Simulation summary

At the HSE level, Si₃Y (I4/mmm) shows a density of states within about 0.4 eV of the Fermi level of 0.319 states/eV per atom. At the r²SCAN level, neutral C in an interstitial position in LaMgSn (P6₃/mmc) (36-atom host supercell) shows a density of states within about 0.4 eV of the Fermi level of 0.468 states/eV per atom. According to HSE, Al₈Fe₄U (C2/m) has a density of states within about 0.4 eV of the Fermi level of 0.370 states/eV per atom, a spin polarisation near the Fermi level of -24.90 % and a largest spin moment on one atom of 2.492 μB. Experiment gives Al8Fe4U (I4/mmm) an ordered moment of 1.08 μB (for Fe, the antiferromagnetic component of a canted Fe moment, at 4.2 K, by neutron diffraction, on a single crystal). According to optB88-vdW, a neutral Al vacancy in Al₂CoTa (P4/mmm) (32-atom host supercell) has a density of states within about 0.4 eV of the Fermi level of 0.482 states/eV per atom. According to HSE, a Co dopant on a Ni site in CuNiP (F-43m) (1 out of 8) has a density of states within about 0.4 eV of the Fermi level of 0.445 states/eV per atom. At the BEEF-vdW level, a neutral Ru antisite on the Co site (next to 9 Co and 3 Ru) in Co₃Ru (P-6m2) (36-atom host supercell) shows a density of states within about 0.4 eV of the Fermi level of 1.169 states/eV per atom, a spin polarisation near the Fermi level of -20.36 %, a net spin moment of the cell of 37.66 μB and a largest spin moment on one atom of 1.701 μB. At the GGA-PBEsol level, Mg substituting for Al in NiAs-type AlP (P63/mmc) (1 in 18) shows a density of states within about 0.4 eV of the Fermi level of 0.264 states/eV per atom. According to GGA-PBEsol, LaN₃TaZr (P2₁/m) has a density of states within about 0.4 eV of the Fermi level of 0.324 states/eV per atom. At the LDA level, ordered Ge₀.₃₇₅Sn₀.₆₂₅ (I-42m) shows a density of states within about 0.4 eV of the Fermi level of 0.095 states/eV per atom. At the HSE level, a Mn dopant on a Mo site (next to 6 Al and 8 Mo) in Al₃Mo₄ (I4/mmm) (1 out of 20) shows a density of states within about 0.4 eV of the Fermi level of 0.395 states/eV per atom. At the GGA-PBEsol level, Cl substituting for N in Ba2CoAgN (P4/mmm) (1 in 6) shows a density of states within about 0.4 eV of the Fermi level of 0.505 states/eV per atom. According to LDA, a Si dopant on a Ga site in theta-CuGa₂ (x_Si = 25%) has a density of states within about 0.4 eV of the Fermi level of 0.251 states/eV per atom. According to HSE, HfPd₄Sc₃ (R-3m) has a density of states within about 0.4 eV of the Fermi level of 0.520 states/eV per atom. According to PBEsol+SOC, a neutral Ta-on-V antisite in TaVFe4 (F-43m) (24-atom cell) (remark: doubtful) has a density of states within about 0.4 eV of the Fermi level of 1.288 states/eV per atom and a largest orbital moment on one atom, in size of 0.098 μB. At the AM05 level, a neutral Pd vacancy in Hf₂MoPd (Fm-3m) (32-atom host supercell) shows a density of states within about 0.4 eV of the Fermi level of 0.633 states/eV per atom. According to rev-vdW-DF2, ordered Mg₀.₇₅Zn₀.₂₅Pt (C2/m) has a density of states within about 0.4 eV of the Fermi level of 0.244 states/eV per atom. According to GGA-PBEsol, a neutral Zr vacancy (14-fold site) in Zr6FeBi2 (P31m) (27-atom cell) has a density of states within about 0.4 eV of the Fermi level of 0.962 states/eV per atom. At the rMS-RPBEl level, CaRu₄Sn₆ (I-42m) shows a density of states within about 0.4 eV of the Fermi level of 0.683 states/eV per atom. At the LDA level, Ag substituting for Mo in Mo2GaC MAX phase (P63/mmc) (6.25% Ag) shows a density of states within about 0.4 eV of the Fermi level of 0.559 states/eV per atom. At the r²SCAN+D3(BJ) level, Hf₄S₄SeTe₃ (P3m1) shows a density of states within about 0.4 eV of the Fermi level of 0.225 states/eV per atom. According to HSE, Pt3Au2 (P-3m1) has a density of states within about 0.4 eV of the Fermi level of 0.651 states/eV per atom. According to GGA-PBEsol, a Ge dopant on an Al site in Al₄Ga₃Sr (P4/mmm) (1 out of 16) has a density of states within about 0.4 eV of the Fermi level of 0.288 states/eV per atom. At the mBEEF level, a neutral Zn vacancy (site 2 of 3) in AlZn₇ (P-6m2) (48-atom host supercell) shows a density of states within about 0.4 eV of the Fermi level of 0.212 states/eV per atom. According to GGA-PBEsol, Te substituting for Sb (site 2 of 3) in Al2AsSb (Cm) (1 in 8) (remark: doubtful) has a density of states within about 0.4 eV of the Fermi level of 0.304 states/eV per atom.